First-principles data

According to vdW-DF3-opt2, NaYbS2 (R-3m, rhombohedral) has a spin moment of Yb of 0.50 μB.
According to revTPSS, Yb2CdS4 (Fd-3m, cubic) has a spin moment of Yb of 0.62 μB.
At the r2SCAN level, orthoferrite ytterbium ferrite (Pnma, orthorhombic) shows a spin moment of Yb of 0.90 μB and a spin moment of Fe of 3.76 μB.
At the RPBE level, Sr2YbNbO6 (P21/c, monoclinic) shows a spin moment of Yb of 0.82 μB.
At the r2SCAN level, NaYbP2S6 (P-1, triclinic) shows a spin moment of Yb of 0.68 μB.
According to RPBE, pyrochlore ytterbium titanate has a spin moment of Yb of 0.76 μB. When it is measured, the ordered moment is 0.87 μB (for Yb, neutron powder diffraction).
At the vdW-DF2 level, YbAgGe (P-62m, hexagonal) shows a spin moment of Yb of 0.00 μB. Experimentally, it has an ordered moment of 1.62 μB (for Yb, neutron diffraction).
According to r2SCAN+D4, cubic double perovskite Ba2YbTaO6 has a spin moment of Yb of 0.94 μB.